First-principles data

At the rVV10 level, C4H9NO4Se (space group No. 7) (at a pressure of 4.5 GPa) shows a mean atomic volume of 8.3 Å³ per atom. According to DFT-HSE06, wurtzite GaP (space group P63mc) (at 4 GPa) has a mean atomic volume of 19.5 Å³ per atom. In experiments on GaP (F-43m) at ambient pressure, the volume is 20.24 Å³/atom (diffraction). At the vdW-DF-C09 level, MgLaNi2Ga2 (space group No. 164) shows a mean atomic volume of 17.7 Å³ per atom. At the DFT-r2SCAN level, SnGe2SeTe2 (space group No. 8) (uniaxial [010] strain of +0.75%) shows a mean atomic volume of 28.4 Å³ per atom. According to rVV10, C14H4S12 (space group P-1) (+1% uniaxial strain along [010]) has a mean atomic volume of 15.2 Å³ per atom. In experiments on unstrained C14H4S12 (P-1), the volume is 15.67 Å³/atom (292 K, diffraction). According to DFT-r2SCAN, Hf3TaC4 (space group No. 221) has a mean atomic volume of 12.0 Å³ per atom. At the DFT-PBEsol level, Pb2MnWO6 (space group C2/m) (spins parallel) shows a mean atomic volume of 12.9 Å³ per atom. At the PET-MAD-S 1.6+D3(BJ) (machine-learned potential) level, LiH2I (space group P21/m) (+1.5% biaxial strain in the (001) plane) shows a mean atomic volume of 19.3 Å³ per atom.